rock-salt SiC
functional: DFT (PBE)
volume: 8.3 Å³/atom
measured: SiC (R3m): volume 10.35 Å³/atom (diffraction)

CrAl5 (P6322, hexagonal), (0001) plane strained biaxially by +1.5%
functional: DFT (PBE)
strain normal to the (0001) plane: -0.652 %

AlP (P63mc), on the lattice of AlAs
functional: MACE-MPA-0 (machine-learned potential)
lowest optical phonon at the zone centre (negative if imaginary): 123.0 cm⁻¹

Zr6FeTe2 (P-62m, hexagonal), (0001) plane strained biaxially by -1.5%
functional: DFT (PBE)
volume: 20.9 Å³/atom

SrCaF4 (Fd-3m, cubic)
functional: HSE06@PBE
calculated band gap: 9.08 eV

Cd3Mg3S5Se (P3m1)
functional: MACE-MPA-0 (machine-learned potential)
bulk modulus: 52 GPa

K2AgGaF6 (Fm-3m, cubic), in the K2AgInF6 lattice
functional: DFT (PBEsol)
mean distance to the nearest neighbour: 2.230 Å

B4 MgSe
functional: MACE-MPA-0+D3(BJ) (machine-learned potential)
shear modulus (Hill average): 16.34 GPa
Young's modulus (Hill average): 44.25 GPa
elastic constant C11: 74.49 GPa
elastic constant C12: 43.72 GPa
elastic constant C13: 36.19 GPa
elastic constant C33: 74.94 GPa

epsilon-GaTe (P-6m2, hexagonal)
functional: PBE+D3
volume: 31.3 Å³/atom
measured: GaTe (C2/m): volume 29.94 Å³/atom (diffraction)

rock-salt AlN
functional: MS2
volume: 8.3 Å³/atom
measured: AlN (P63mc): volume 10.43 Å³/atom (diffraction)

CoCuIn2 (P-6m2, hexagonal)
functional: DFT (PBEsol)
density of states within about 0.2 eV of the Fermi level: 0.681 states/eV per atom
spin polarisation near the Fermi level: -25.02 %
largest spin moment on one atom: 0.889 μB

LiAg2Bi (Fm-3m, cubic)
functional: PBE+D3(BJ)
calculated band gap: 0.00 eV